Calculated properties

Experiment gives SnO2 (P42/mnm) a volume of 11.92 Å³/atom (diffraction). SnO2 (P3_221) was studied in PET-OMat-S+D3(BJ) (machine-learned potential), where its volume equals 16.3 Å³ per atom.

Within vdW-DF-cx, zinc incorporated on the manganese sublattice in NaMnO2 (P2/c) (1 in 8) is found to have a net spin moment of the cell of 3 μB and a largest spin moment on one atom of 3.519 μB.

Within HSE, a (001) film of Sc2InN3 (about 10 Å thick ({110} on the underlying cubic axes), with Al for the outermost Sc) is found to have an electron affinity of 4.49 eV.

Within GGA-PBEsol, CdZnSSe (P3m1) is found to have a lattice constant a of 4.048 Å and a lattice constant c of 6.647 Å.

Experiment gives TiO2 (P42/mnm) an ionisation energy of 8.2 eV ((110) face). Within optB86b-vdW, the (100) rutile TiO2 surface (6.9 Å film) is found to have an ionization potential of 7.98 eV.

Within GGA-PBEsol, a neutral Si vacancy (site 7 of 7) in W2Mo2GeSi7 (Pm) (24-atom cell) is found to have a mean outward shift of the defect site's first shell of neighbours of -0.023 Å and a largest shift of a host atom of 0.136 Å.

Experiment gives RbI (Fm-3m) an electron affinity of 1.2 eV. the (110) CsCl-type RbI surface (15.4 Å film) was studied in GGA-PBEsol, where its electron affinity equals 1.77 eV.

InGaSe2 (P-3m1) was studied in r2SCAN+D3(BJ), where its mean electron mass equals 0.12 electron masses.